First-principles data

Formula; Symmetry; System; Method; Remark; Result; expt.
trigonal TeBiCl; P3m1; -; DD-PBE0; -; calculated lowest direct bandgap 1.876 eV; TeBiCl (P63mc): band gap = 0.77 eV (an absorption edge that doping may raise slightly, at 5 K, by infrared transmission, on thin flakes)
triclinic C8H8OS2; P-1; (001) plane strained biaxially by +1.5%, remaining dimensions unchanged; HISS; -; calculated band gap 3.04 eV; -
cubic CoCuAs; F-43m; -; WC; -; "density of electronic states g(E) within roughly 0.2 eV on either side of the Fermi level 0.892 states/eV per atom; average Fermi velocity 4.210 10⁵ m/s; G_VRH 26.88 GPa; VRH-averaged elastic modulus E 75.97 GPa; single-crystal elastic constant C11 161.4 GPa; single-crystal elastic constant C12 137.5 GPa"; -
tetragonal Sr2WO4; I4/mmm; biaxially strained by +3% in the (100) plane; SCAN; -; density of electronic states g(E) within roughly 0.2 eV on either side of the Fermi level 0.296 states/eV per atom; -
rhombohedral Ni2CoTaO6; R3; -; r²SCAN; -; largest local magnetic moment (spin contribution) 2.880 μ_B; -
rhombohedral Ba2GaAl; R3m; -; HSE; doubtful: it includes the strain energy of another functional's geometry; formation energy -0.36 eV per atom; -
AgCu2MnSe4; P1; -; GGA-PBEsol; -; formation energy -0.15 eV per atom; -
monoclinic strontium acetylide; C2/m; -; HSE; doubtful; hole conductivity effective mass (directional harmonic mean) 2.826 mₑ; -
rhombohedral V2TiTa2C5; R3m; -; r²SCAN; doubtful; density of electronic states g(E) within roughly 0.2 eV on either side of the Fermi level 0.319 states/eV per atom; -
Si3As4; P-43m; -3% uniaxial strain along [111]; GLLB-SC; -; calculated band gap 0.69 eV; -
tetragonal Hf2MoPb; P4/mmm; -; revTPSS; -; cell volume per atom 20.0 Å^3/atom; -
rhombohedral BaCa2Al2Ga2; R-3m; -; GGA-PBEsol; -; cell volume per atom 26.4 Å^3/atom; -
Al3Cu4; I4/mmm; -; GGA-PBEsol; -; formation energy -0.17 eV per atom; -
hexagonal CrIr3; P63/mmc; -; MVS; -; "density of electronic states g(E) within roughly 0.2 eV on either side of the Fermi level 0.752 states/eV per atom; spin polarization near E_F 24.63 %; largest local magnetic moment (spin contribution) 2.252 μ_B"; -
trigonal Ta2Sn2S7Se; P3m1; [11-20], [1-100] shear strain component = +4.5%; rVV10; -; "density of electronic states g(E) within roughly 0.4 eV on either side of the Fermi level 0.342 states/eV per atom; ΔE vs. the undeformed cell 6.559 meV/atom; shear component of the stress tensor 2.160 GPa"; -
orthorhombic Ru2Ir3Co; Amm2; -; DFT-LDA; -; magnetization M 0.09 μB per atom; -
hexagonal RbScTe2; P63/mmc; -; r²SCAN; -; bulk elastic modulus 32 GPa; -
tetragonal Ba2CoPtN; P4/mmm; -; PET-OMat-S (machine-learned potential); not the ground state; bulk elastic modulus 66 GPa; -
tetragonal BaLaO; P4/nmm; -; GGA-PBEsol; doubtful: it relaxed to a cell whose proportions differ from the given one's by over 8%; cell volume per atom 36.4 Å^3/atom; -
cubic MoMnFeZn; F-43m; biaxially strained by -3% in the (001) plane; GGA-PBEsol; -; cell volume per atom 11.9 Å^3/atom; -
tetragonal Mn2RuGaN; P4/mmm; -; rMS-RPBEl; -; "spectral reflectance at 589 nm 49.59 %; RI at 589 nm 3.232; 589 nm extinction coefficient 2.781; RI at 193 nm 1.388; 193 nm extinction coefficient 2.473"; -
tetragonal Sc2Ni3MnGe4; P-4m2; at the lattice parameters of Y2Ni3MnGe4; GGA-PBEsol; doubtful; magnetization M 0.24 μB per atom; -
tetragonal Cd4HgSeTe4; I4mm; at the lattice parameters of Pb4HgSeTe4; HSE; -; calculated band gap 0.00 eV; -
CoPdNi2Si4; Pm; -3% biaxial strain in the (001) plane; r²SCAN; -; "distance from silicon to the furthest atom in its first coordination sphere 2.666 Å; perpendicular strain ε_⊥ along the (001) normal 2.887 %"; -
InGeSb; Cm; -; PET-OMat-S (machine-learned potential); -; "G_VRH 15.46 GPa; VRH-averaged elastic modulus E 41.24 GPa; Poisson's ratio (Voigt–Reuss–Hill average) 0.334; polycrystalline longitudinal sound velocity 3.058 km/s; shear sound speed (polycrystalline) 1.526 km/s; θ_D from the mean sound velocity 172.5 K"; -
hexagonal Cr4NiGaC2; P-6m2; -; GGA-PBEsol; -; calculated band gap 0.00 eV; -
hexagonal AuBi; P63/mmc; -; WC; -; cell volume per atom 25.2 Å^3/atom; -
tetragonal Cd2LaInSi; I4mm; -; PET-MAD-S 1.6 (machine-learned potential); -; formation energy -0.38 eV per atom; -
GeC; P3m1; -; GGA-PBEsol; -; electron effective mass 0.45 mₑ; -
Pb2V3O8; C2/m; -; HSE; -; largest local magnetic moment (spin contribution) 1.029 μ_B; -
tetragonal yttrium orthotantalate; P-4m2; at p = 5 GPa; GGA-PBEsol; -; frequency of the lowest Γ-point optical mode (negative values denote imaginary frequencies) -147.4 cm^-1; -
monoclinic NiAlCl6; C2/m; biaxially strained by +4.5% in the (100) plane; DFT-LDA; -; calculated band gap 0.00 eV; -